Simulation summary

Hf1 N3 Nb1 Ta1 in Imm2, no. 44 (at a pressure of 16 GPa) was studied in PET-OMat-S (machine-learned potential), where its average volume per atom equals 10.7 Å³ per atom.
Within SCAN, Cd1 O2 Zn1 in P4/mmm, no. 123 (biaxial ε∥ = +3.6%, (100) plane) is found to have an average volume per atom of 12.1 Å³ per atom.
Within GGA-PBEsol, VNbO4 in Pc (-0.8% biaxial strain in the (001) plane) is found to have an average volume per atom of 10.7 Å³ per atom.
Ge3 N8 Si3 in Pm, no. 6 was studied in optB88-vdW, where its average volume per atom equals 11.8 Å³ per atom.
Within GGA-PBE, Ba2 La1 O6 Ru1 in R-3, no. 148 (at a pressure of 5 GPa) is found to have an average volume per atom of 15.4 Å³ per atom. Measurements on Ba2 La1 O6 Ru1 (P-1) at ambient pressure find a volume of 15.59 Å³/atom (diffraction).
Gd2Pt2Cd in P4/mbm was studied in PBE+U, where its average volume per atom equals 23.0 Å³ per atom.
Within r²SCAN, wurtzite BP in P63mc is found to have an average volume per atom of 11.7 Å³ per atom. In experiments on BP (F-43m), the volume is 11.68 Å³/atom (diffraction).
Bi1 Na1 S2 in P4/mmm, no. 123 was studied in GGA-PBE, where its average volume per atom equals 23.4 Å³ per atom.
Ga1 In1 O4 Zn1 in R3m, no. 160 (-0.5% strain applied along the [11-20] axis) was studied in GGA-PBEsol, where its average volume per atom equals 11.7 Å³ per atom.
O3 V1 Y1 in Imma, no. 74 (-1% strain applied along the [010] axis) was studied in GGA-PBEsol, where its average volume per atom equals 11.0 Å³ per atom. In the lab, unstrained O3 V1 Y1 (Pnma) shows a volume of 11.14 Å³/atom (diffraction).
As4 Ge1 Mg2 Si1 in I-4, no. 82 (at a pressure of 10 GPa) was studied in PET-OMat-S (machine-learned potential), where its average volume per atom equals 20.3 Å³ per atom.
Pb2 S1 Se2 Sn1 in Immm, no. 71 was studied in GGA-PBEsol, where its average volume per atom equals 26.8 Å³ per atom.